- In₃BP₄ [R3m]: hybrid DFT (HSE06) calculated electronic band gap 0.41 eV
- CrB-type YSi [Cmcm]: DFT (LDA) (remark: without LO-TO splitting) highest Γ-point phonon frequency 357 cm-1
- SrN₃Br [P2₁/m]: hybrid DFT (HSE06) (remark: doubtful: it includes the strain energy of another functional's geometry) ΔHf -0.76 eV per atom
- Mg₂HgGe [Fm3̄m]: PET-MAD-S 1.6 (machine-learned potential) bulk modulus 60 GPa
- TiPtAg [P4/nmm]: hybrid DFT (HSE06) (remark: without LO-TO splitting) highest Γ-point phonon frequency 270 cm-1
- Mo₂Al₃ [P4/m]: PET-MAD-S 1.6 (machine-learned potential) bulk modulus 156 GPa
- Nd2AuZnSi2 [P-6m2]: WC density of states within about 0.2 eV of the Fermi energy 1.561 states/eV per atom, spin polarization near the Fermi level 87.28 %, largest atomic spin magnetic moment 3.608 μ_B
- Ca₂AgZn [P4/mmm]: PET-OMat-S (machine-learned potential) volume 25.5 A^3/atom
- MgCdSi₂Sb₂As₂ [C2]: AM05+SOC (remark: doubtful: it includes the strain energy of another functional's geometry) enthalpy of mixing ΔH_mix from the I4̄ end members MgCdSi₂As₄ and MgCdSi₂Sb₄ 22.83 meV per atom
- ZrTi₃N₂ [Amm2]: DFT (r2SCAN) calculated electronic band gap 0.00 eV
- hexagonal CdTe, (112̄0) biaxial strain, ε∥ = +3%, ε⊥ = 0: r²SCANh+SOC calculated minimum direct band gap 1.198 eV, strain energy 17.23 meV per atom, ⟨σ∥⟩ (tension positive) 2.463 GPa [observed: CdTe (P63mc): band gap = 1.47 eV (film, UV-Vis absorption)]
- Y₂BiSbS₆ [Pm]: DFT (r2SCAN) (remark: doubtful) ε∞ (isotropic average) 8.681, isotropically averaged refractive index n(λ → ∞) 2.946